Simulation summary

According to r²SCAN+D4, kagome CsTi₃Bi₅ has a formation energy of -0.38 eV per atom.

At the rev-vdW-DF2 level, zinc phosphorus trisulfide (Zn₂P₂S₆) (space group No. 12) shows a volume of 19.9 Å³ per atom.

Experiment gives NaIO4 (I41/a) a static permittivity of 6.3 (scheelite structure, polycrystal, 298 K). According to DFT-PBEsol, scheelite-type sodium periodate (space group No. 88) has a static dielectric constant of 9.3.

According to BEEF-vdW, trippkeite copper(II) metaarsenite has an elastic constant C33 of 122 GPa, an elastic constant C44 of 9.9 GPa and an elastic constant C66 of 10.5 GPa.

At the revPBE+D3 level, Pb₃Bi(PO₄)₃ (space group No. 9) (remark: it relaxed far from the starting structure) shows a lattice constant a of 10.427 Å, a lattice constant b of 14.706 Å, a lattice constant c of 9.023 Å and a cell angle β of 125.10 degrees.

As measured, Ca12Al14O33 (I-43d) has a formation enthalpy of -19430 kJ/mol (298 K). At the optB86b-vdW level, Ca12Al14O33 (space group I-4) shows a formation energy of -3.21 eV per atom.

Experiment gives Cs2NaFeCl6 (Fm-3m) a highest zone-centre phonon of 299.7 cm⁻¹ (single crystal, 110 K, polarised Raman scattering). According to revPBE, double perovskite cesium sodium iron chloride (space group No. 225) (remark: without LO-TO splitting) has a highest zone-center phonon of 251 cm⁻¹.

Measurements on Fe2O3 (R-3c) find a volume of 10.06 Å³/atom (diffraction). At the vdW-DF-cx level, hematite (ferric oxide) shows a volume of 9.7 Å³ per atom.

Measurements on KBr (Fm-3m) find a = 6.597 Å (rock salt). At the PBE0 level, NaCl-type potassium bromide shows a lattice constant a of 6.661 Å.

Experiment gives HoVO4 (I41/amd) a C33 of 310.5 GPa, a C44 of 48.5 GPa and a C66 of 16.07 GPa. At the B3LYP level, zircon-type holmium orthovanadate shows an elastic constant C33 of 316 GPa, an elastic constant C44 of 49.9 GPa and an elastic constant C66 of 21.7 GPa.

As measured, Cd2SiO4 (Fddd) has a = 6.011 Å (single crystal, single-crystal X-ray diffraction, on the paper's own axes). According to DFT (LDA), thenardite-type cadmium orthosilicate has a lattice constant a of 5.930 Å, a lattice constant b of 9.684 Å and a lattice constant c of 11.702 Å.

According to r²SCAN+U, with Eu³⁺ and U = 5 eV, EuBiW2O9 (space group Pnma) (on the r2SCAN structure) has a calculated band gap of 1.76 eV.

According to rev-vdW-DF2, WTe2 (space group Pmn21) (remark: without LO-TO splitting) has a highest zone-center phonon of 231 cm⁻¹.

Measurements on ZrZn2 (Fd-3m) find a saturation moment per atom of 0.0567 μB (cubic Laves C15, extrapolated to zero temperature and zero field). According to DFT-HSE06, C15 ZrZn₂ has a magnetic moment of 0.39 μB per atom.

Measurements on NbCo2 (Fd-3m) find a volume of 12.95 Å³/atom (diffraction). At the vdW-DF3-opt2 level, cubic Laves phase NbCo₂ shows a volume of 12.4 Å³ per atom.

Measurements on CsI (Pm-3m) find a band gap of 6.4 eV (B2 (CsCl type), at zero pressure). According to r²SCANh, CsCl-type CsI (space group Pm-3m) has a calculated band gap of 5.03 eV.